Calculated properties

LDA gives a freestanding sheet of ordered Hf0.5Zr0.5S2 an ionization potential of 6.48 eV.
LDA gives ZnLi2 in P6/mmm, No. 191 a density of states within about 0.2 eV of the Fermi level of 0.381 states/eV per atom, a mean Fermi velocity of 8.199 10⁵ m/s, a shear modulus (Hill average) of 21.71 GPa, a Young's modulus (Hill average) of 54.77 GPa, an elastic constant C11 of 73.57 GPa and an elastic constant C12 of 19.69 GPa.
LAK gives Zn2NaKF6 in Fm-3m, No. 225 (remark: doubtful) a hole mass (harmonic mean over directions) of 1.163 m_e.
r²SCAN gives Al3NP2 in P3m1, No. 156 (remark: without LO-TO splitting) a top optical phonon of 692 cm⁻¹.
RPBE predicts that RuLaBa2O6 in R-3, No. 148 (remark: not the ground state) has a volume of 16.4 Å³ per atom. In experiments on RuLaBa2O6 (P-1), the volume is 15.59 Å³/atom (diffraction).
PET-OMAD-S (machine-learned potential) predicts that barium (Ba) in Im-3m, No. 229 has a shear modulus (Hill average) of 5.36 GPa, a Young's modulus (Hill average) of 12.85 GPa, an elastic constant C11 of 13.38 GPa, an elastic constant C12 of 4.00 GPa, an elastic constant C44 of 5.85 GPa and a Poisson's ratio (Hill average) of 0.200. As measured, Ba (Im-3m) has a shear modulus of 4.8 GPa, a Young's modulus of 13 GPa (bcc), a C11 of 12.6 GPa (single crystal), a C12 of 8 GPa (single crystal), a C44 of 9.5 GPa (single crystal) and a Poisson's ratio of 0.28 (bcc).
PET-MAD-S 1.6 (machine-learned potential) gives CuCdPF in P-6m2, No. 187 a volume of 17.4 Å³ per atom.
GFN1-xTB (tight binding) gives Sn2Si3Ge5 in R3m (remark: without LO-TO splitting) a top optical phonon of 348 cm⁻¹.
GGA-PBEsol gives copper scandium oxide (CuScO2) in R3m, No. 160 (remark: without LO-TO splitting) a top optical phonon of 573 cm⁻¹.
GGA-PBE predicts that a freestanding sheet of VHfS4 has a density of states within about 0.2 eV of the Fermi level of 0.490 states/eV per atom, a spin polarisation near the Fermi level of 95.41 % and a largest spin moment on one atom of 1.035 μB.
GGA-PBE gives BiLaNaI in P4/mmm, No. 123 a volume of 36.2 Å³ per atom.
GGA-PBEsol gives Al3InMg2O8 in R-3m, No. 166 (-4.5% biaxial strain in the (10-10) plane, other dimensions held) a computed band gap of 4.02 eV.
HSE06@PBE gives WMoTe4 in Pmma a computed band gap of 1.13 eV.
GGA-PBE predicts that lanthanum lutetium oxide (LaLuO3) in P3m1, No. 156 has a lattice constant a of 3.764 Å, a lattice constant c of 5.996 Å, a density of 8.168 g/cm³ and a longest distance from Lu to its first shell of neighbours of 2.200 Å.
rigid-ion Morse (force field) gives ZnGe2O5 in Cmcm a shear modulus (Hill average) of 89.54 GPa, a Young's modulus (Hill average) of 232.3 GPa, a Poisson's ratio (Hill average) of 0.297, a longitudinal speed of sound in a polycrystal of 7.399 km/s, a transverse speed of sound in a polycrystal of 3.973 km/s and an elastic Debye temperature of 600.6 K.
PBE0@PBE predicts that a freestanding sheet of bismuth sulfide (Bi2S3) has a computed smallest direct gap of 2.670 eV.